Experiment gives Be (P63/mmc) a = 2.286, c = 3.583 Å (hcp, 291 K). Calculations on Be (space group P63/mmc, no. 194) with r²SCAN0 yield a unit cell dimension a of 2.264 angstrom and a cell length c of 3.554 angstrom.
In experiments on KClO4 (Pnma), the volume is 14.80 Å³/atom (120 K, diffraction). Calculations on orthorhombic KClO4 with r²SCAN0 yield a mean atomic volume of 15 Å3/atom.
With AM05, we obtain for BaAl4Se7 (space group Pc, no. 7) a calculated VBM–CBM gap of 2.6 eV.
Experimentally, Cs2AgBiBr6 (Fm-3m) has a = 11.278 Å (cubic double perovskite, 300 K, neutron powder diffraction). With PBEsol, we obtain for elpasolite Cs2AgBiBr6 a unit cell dimension a of 11.183 angstrom.
In experiments on RuS2 (Pa-3), the formation enthalpy is -201 kJ/mol. Calculations on laurite (RuS2) with r²SCAN+D4 yield a formation energy per atom of -0.8 eV per atom.
With HSE06+D3, we obtain for CaCu5-type LaNi5 (space group P6/mmm) a local spin moment on Ni of 0.70 μ_B.
In the lab, CuGaO2 (Pna21) shows a band gap of 1.47 eV (powder, diffuse reflectance absorption edge). With r²SCANh, we obtain for delafossite CuGaO2 (space group R-3m, no. 166) a calculated minimum vertical gap between the valence and conduction bands of 3.35 eV.
When Ta4AlC3 (P63/mmc) is measured, the bulk modulus is 261 GPa (powder, anvil cell compression). Calculations on Ta4AlC3 (space group P63/mmc, no. 194) with rev-vdW-DF2 yield a bulk modulus K of 244 GPa.
As measured, Pd2Ga (Pnma) has a formation enthalpy of -193.2 kJ/mol (powder, direct synthesis calorimetry). With PET-OMat (a learned potential that was trained on PBE), at its own relaxed structure and not DFT's, we obtain for Pd2Ga (space group Pnma) a formation energy per atom of -0.6 eV per atom.
With HSE06, we obtain for Ti2CS (space group P63/mmc, no. 194) a formation energy per atom of -1.4 eV per atom.
Experimentally, Be2C (Fm-3m) has a = 4.34 Å (CaF2 type). Calculations on Be2C (space group Fm-3m, no. 225) with rVV10 yield a unit cell dimension a of 4.333 angstrom.
When LiOH (P4/nmm) is measured, the formation enthalpy is -487.2 kJ/mol (tetragonal, 298 K). Calculations on LiOH (space group P4/nmm) with PET-OMat (a learned potential that was trained on PBE), at its own relaxed structure and not DFT's yield a formation energy per atom of -1.6 eV per atom.
When CsBr (Pm-3m) is measured, the zone-centre LO phonon is 112 cm⁻¹ (infrared reflectivity oscillator fit). Calculations on CsCl-type CsBr (space group Pm-3m, no. 221) with r2SCAN yield an ω_max(Γ) with LO-TO splitting of 109 cm-1 and an ωLO(Γ) of 109 cm-1.
Measurements on HgCr2Se4 (Fd-3m) find a band gap of 0.44 eV (spinel, 78 K, optical measurements). With r²SCAN, corrected for spin-orbit coupling, we obtain for HgCr2Se4 (space group Fd-3m) a calculated VBM–CBM gap of 0.0 eV.
Calculations on FeI2 (space group P-3m1) with BEEF-vdW (remark: in its own antiferromagnetic order) yield a magnetic moment of 0.0 Bohr magnetons per atom.
Calculations on Eu2W3O12 (space group C2/c, no. 15) with PBE+U yield a formation energy per atom of -2.6 eV per atom.
Calculations on Cs2SnI6 double perovskite (after r2SCAN+rVV10 structural relaxation) with r²SCAN+rVV10 with independent particles and HSE06's gap, where absorption reaches 1 per μm yield a calculated optical band gap energy of 1.26 eV.
Experiment gives CsB3O5 (P212121) a volume of 13.49 Å³/atom (diffraction). With PBE, we obtain for CsB3O5 (space group P212121) a mean atomic volume of 14 Å3/atom.
With HSEsol, we obtain for TaCl3 (space group C2/m, no. 12) a magnetic moment of 0.0 Bohr magnetons per atom.
In the lab, LiTaO3 (R3c) shows a Debye temperature of 504 K (single crystal, from elastic constants, tantalum-rich crystal, from measured elastic constants). Calculations on ferroelectric LiTaO3 (space group R3c, no. 161) with HSE06+D3 yield a Debye characteristic temperature of 549 K.
In experiments on SrCl2 (Fm-3m), the cohesive energy is 295.9 kcal/mol. Calculations on fluorite-type SrCl2 (space group Fm-3m) (on the r2SCAN+rVV10 structure) with diffusion Monte Carlo yield a cohesive energy per atom of 4.37 eV per atom.
Measurements on TlHgCl3 (Pnma) find a band gap of 2.74 eV (single crystal, 292 K, optical absorption edge). Calculations on TlHgCl3 (space group Pnma, no. 62) with HSEsol yield a calculated VBM–CBM gap of 3.8 eV.
In the lab, BiSeI (Pnma) shows a smallest direct gap of 1.39 eV (film, room-temperature photoluminescence peak). With HSE06, corrected for spin-orbit coupling, we obtain for BiSeI (space group Pnma, no. 62) (remark: it relaxed far from the starting structure) a calculated minimum vertical gap between the valence and conduction bands of 1.41 eV.
With LDA, we obtain for half-Heusler TiNiSn (space group F-43m) an elastic modulus C33 of 263 GPa, an elastic modulus C44 of 74.0 GPa and an elastic modulus C66 of 74.0 GPa.